C8H7BrO2 (P-1): theory against experiment

Volume: calculated: r²SCAN+D3(BJ) 10.41 Å³/atom; r²SCAN+D3(BJ)-ATM 10.54 Å³/atom; PET-OMAD-S+D3(BJ) (machine-learned potential) 10.02 Å³/atom; r²SCAN+D4 10.53 Å³/atom; rVV10 10.37 Å³/atom; PET-OMat-S+D3(BJ) (machine-learned potential) 10.42 Å³/atom; HSE06+D3(BJ) 10.72 Å³/atom; HSE06+D3 10.82 Å³/atom | lab: 10.70 Å³/atom (173 K, diffraction)